r²SCAN predicts that NiPt2Sn6 [P4bm] has a volume of 21.3 Å³ per atom.
r²SCAN predicts that Zr9Pd8N6 [R32] has a volume of 14.5 Å³ per atom.
r²SCANh predicts that Cu12Hg5CdIn11BS30 [P1] has a volume of 21.5 Å³ per atom.
r²SCAN gives SrV3O9 [C2221] a volume of 17.0 Å³ per atom.
SCAN predicts that NaMoO3 [Cmcm] has a volume of 12.0 Å³ per atom.
GGA-PBEsol gives Ba2Zr6N9 [P-31m] a volume of 14.7 Å³ per atom.
r²SCAN gives MnCo [P4/mmm] a volume of 12.2 Å³ per atom.
r²SCAN+rVV10 predicts that LiLaTe2 [P3m1] has a volume of 34.5 Å³ per atom.
r²SCAN+U gives Ba3Bi4O9 [R3] a volume of 19.3 Å³ per atom.
r²SCAN+rVV10 predicts that BaBi2Te4 [Pnma] has a volume of 36.8 Å³ per atom.
r²SCAN predicts that Tl3Hf4Zr2N4 [P-6m2] has a volume of 16.2 Å³ per atom.
r²SCAN predicts that NaCa12Sn4SbTe18 [Cm] has a volume of 32.7 Å³ per atom.
HSE gives Li4TeO5 [P-1] a volume of 9.1 Å³ per atom. In the lab, it shows a volume of 9.12 Å³/atom (diffraction).
r²SCAN+rVV10 gives bunsenite (nickel oxide) a volume of 8.9 Å³ per atom. Experimentally, NiO (Fm-3m) has a volume of 9.11 Å³/atom (diffraction).
HSE06+D3 gives NaCl-type calcium sulfide a volume of 22.0 Å³ per atom. Measurements on CaS (Fm-3m) find a volume of 23.03 Å³/atom (diffraction).
r²SCAN gives ThRu4Ge2 [P42/mnm] a volume of 16.6 Å³ per atom.